Calculations on CaWO₄ [I4₁/amd] with PBEsol (remark: doubtful; without LO-TO splitting) yield a top zone-centre optical mode of 960 cm^-1. Measurements on CaWO4 (scheelite, I41/a) find a highest zone-centre phonon of 912 cm⁻¹ (single crystal, Raman, Ag mode).
Calculations on stumpflite (PtSb) with PET-MAD-S 1.6 (machine-learned potential) (remark: without LO-TO splitting) yield a top zone-centre optical mode of 169 cm^-1.
With PBEsol, we obtain for La2O2Te [I4/mmm] (+3% biaxial strain in the (001) plane) (remark: without LO-TO splitting) a top zone-centre optical mode of 383 cm^-1.
Calculations on wurtzite CdTe [P63mc] with PBEsol (remark: without LO-TO splitting) yield a top zone-centre optical mode of 145 cm^-1. Measurements on CdTe (F-43m) find a highest zone-centre phonon of 141 cm⁻¹ (Raman scattering).